In the lab, BiOBr (P4/nmm) shows a volume of 20.64 Å³/atom (diffraction). When tetragonal BiOBr is calculated with r2SCAN+rVV10, the atomic volume is 20.9 Å³ per atom. When Li2ZnO2 (C2, monoclinic) is calculated with DFT (r2SCAN), the atomic volume is 9.8 Å³ per atom. We ran DD-r2SCANH with spin-orbit coupling on Ra2HgWO6 (Fm-3m, cubic) and found that its Eg^dir − Eg (DD-r2SCANH) is 0.75 eV. We ran r2SCAN+rVV10 on TmAgTe2 (I-42d, tetragonal) (remark: 4f moments left out) and found that its magnetic moment is 0.00 μB per atom. We ran r2SCAN+U on LaGdCoAlO6 (Pc, monoclinic) and found that its atomic volume is 10.7 Å³ per atom. We ran hybrid DFT (HSE06) on NaAuSc2O4 (P-3m1, trigonal) and found that its calculated minimum vertical gap between the valence and conduction bands is 3.17 eV. When V2SiB2 (P63/mmc, hexagonal) is calculated with DFT (r2SCAN), the magnetic moment is 0.38 μB per atom. When CaMg2TeO6 (R3, rhombohedral) is calculated with r2SCAN+rVV10, the formation energy per atom is -2.46 eV per atom. We ran DFT (r2SCAN) on Rb2CuTaSe4 (Fddd) and found that its formation energy per atom is -1.14 eV per atom. When Eu2Ga3Ge (P-6m2) is calculated with DFT (r2SCAN), the shear modulus G is 42 GPa and the E is 100 GPa. We ran DFT (r2SCAN) on HfPd2Zn (Fm-3m, cubic) and found that its density ρ is 11.84 g cm⁻³, its E_coh is 4.69 eV per atom and its DOS at the Fermi level is 0.49 per eV per atom. When BiGaTe2Se (P3m1) is calculated with HSE06+D3, the calculated Eg is 0.75 eV. We ran DFT (r2SCAN) on Hg9Te5 (P3m1, trigonal) and found that its atomic volume is 33.5 Å³ per atom. When Sc2Ni3As (P63/mmc) is calculated with DFT-PBE, the magnetic moment is 0.00 μB per atom. We ran DFT (r2SCAN) on the RhB (10-12) surface (P63/mmc, hexagonal) and found that its surface energy σ is 1.97 J/m². When CoNi3Pt4 (R-3m) is calculated with DFT (r2SCAN), the formation energy per atom is -0.10 eV per atom.